Simulation summary

Formula, Symmetry, Case, Method, Remark, Result, observed
HgPb2S5Sn2, Cm, (001)-plane biaxial strain: +0.5%, HSE06, -, m_e* 0.33 m_e, -
Ba2BiH, P4/nmm, -, GW (G0W0 from HSE06), -, calculated VBM–CBM gap 1.5 eV, -
Ti2SiGe, Pmmm, +4.5% shear strain between [001] and [100], r²SCAN, -, average DOS within approximately ±0.2 eV of the Fermi level 0.537 states/eV per atom; average v_F 3.773 10⁵ m/s; E(ε) − E(0) 5.763 meV per atom; shear stress component 2.573 GPa, -
InN4TiZr4, Cm, -, PET-OMAD-S (machine-learned potential), -, softest optical mode frequency at q = 0 (negative if unstable) 129.1 cm-1, -
Ni2SiZr, P63/mmc, -, RPA@r²SCAN, -, E_form -0.7 eV per atom, -
Si4TaZr5, P4/m, -, SCAN, doubtful: it includes the strain energy of another functional's geometry, E_form -0.9 eV per atom, -
Cu6Se8TiW, F-43m, -, PET-OMAD-S (machine-learned potential), -, polycrystalline longitudinal sound velocity 3.484 km/s; polycrystalline shear wave velocity 1.500 km/s; Θ_D (elastic) 182.5 K, -
InAsSSe2, P3m1, -, HSE06, -, calculated minimum direct band gap 1.098 eV, -
Mn3Pd5, P2/m, -, PBEsol, -, volume per atom 14 Å^3/atom, -
rocksalt cadmium monoxide, -, -, HSE06, -, volume per atom 13 Å^3/atom, volume = 12.95 Å³/atom (diffraction)
NiPdSi, P4/nmm, -, vdW-DF2, -, C33 256.2 GPa; C44 54.38 GPa; Hill-averaged Poisson ratio 0.329; polycrystalline longitudinal sound velocity 5.200 km/s; polycrystalline shear wave velocity 2.626 km/s; Θ_D (elastic) 363.8 K, -
C3H3BrO2, Cmc21, at 2 GPa, r²SCAN+D3(BJ), -, E_onset (α = 10 μm⁻¹) 3.052 eV; optical reflectivity at a wavelength of 589 nm 12.88 %; refractive index at a wavelength of 589 nm 2.120; extinction coefficient k at 589 nm 0.000; refractive index at a wavelength of 193 nm 1.817; extinction coefficient k at 193 nm 0.871, -
CGe2Mn2Zr2, I4/mmm, -, HSEsol, -, net magnetization 0.9 μB per atom, -
BaF6NaV, P312, (0001)-plane biaxial strain: +1%, HSE06, -, net magnetization 0.2 μB per atom, -
Ta7Co6, R-3m, +0.5% biaxial strain in the (0001) plane, r²SCAN, -, volume per atom 14 Å^3/atom, -
HfMn3Ta2, I4/mmm, "ordered, space group I4/mmm, 56% unlike pairs", r²SCAN, -, calculated VBM–CBM gap 0.0 eV, -